First-principles data

vdW-DF-cx gives W2Mo2SSe7 [Cm] (+1.5% biaxial strain in the (100) plane) a computed smallest direct gap of 1.311 eV.
PBE+D3 predicts that trigonal Zn2Cd2S3Se [P3m1] (remark: doubtful: it includes the strain energy of another functional's geometry) has a formation energy of -0.73 eV/atom.
Experiment gives BaZr0.5Sn0.5O3 (alloy, Pm-3m) at ambient pressure a band gap of 4.2 eV (UV-vis diffuse reflectance at room temperature). HSE06@PBE predicts that tetragonal SnZrBa2O6 [P4/mmm] (at p = 12 GPa) has a computed energy gap of 5.54 eV.
PET-OMat-S (machine-learned potential) predicts that hexagonal Ni2FeCrP2 [P-62m] has a volume per atom of 11.2 A^3/atom.